Computed values

When monoclinic LuO₇ScSi₂ (No. 5) is calculated with MACE-MPA-0 (machine-learned potential), the bulk modulus is 153 GPa.

We ran GGA-PBEsol on C54-Si₂Ti (at a pressure of 12 GPa) and found that its density of states within about 0.2 eV of the Fermi level is 0.343 states/eV per atom.

When orthorhombic Al₈Cu₃Pt (No. 21) is calculated with PET-OMat-S (machine-learned potential), the lowest optical phonon at the zone centre (negative if imaginary) is 44.04 cm⁻¹.

We ran r2SCAN+D3(BJ) on monoclinic Mo₃NbS₇Se (No. 6) (+3% (001) biaxial strain, out-of-plane dimension fixed) and found that its mean distance to the nearest neighbour is 2.441 Å, its shortest distance from Mo to its first shell of neighbours is 2.423 Å and its longest distance from Mo to its first shell of neighbours is 2.558 Å.

We ran GGA-PBE on tetragonal O₅SiZn₃ (No. 129) (-0.5% isotropic strain within the (001) plane) and found that its energy relative to the unstrained cell is 0.397 meV/atom and its mean in-plane stress, positive in tension is -1.002 GPa.

When fergusonite LaNbO₄ (No. 15) is calculated with CHGNet 0.3.0 (machine-learned potential), the volume is 14 Å³ per atom. When it is measured, the volume is 13.85 Å³/atom (diffraction).

We ran DFT-LDA on InAl4As4Sb (Imm2) (+2.4% uniaxial strain along [100]) and found that its longest distance from Al to its first shell of neighbours is 2.625 Å and its mean transverse strain is -0.653 %.

When orthorhombic CrNbO₄ (No. 44) is calculated with GGA-PBE, the density is 3.245 g/cm³, the mean distance to the nearest neighbour is 1.884 Å, the lattice constant a is 3.889 Å, the lattice constant b is 5.807 Å, the lattice constant c is 9.468 Å and the mean distance from the Cr site to its 5 nearest neighbours is 1.940 Å.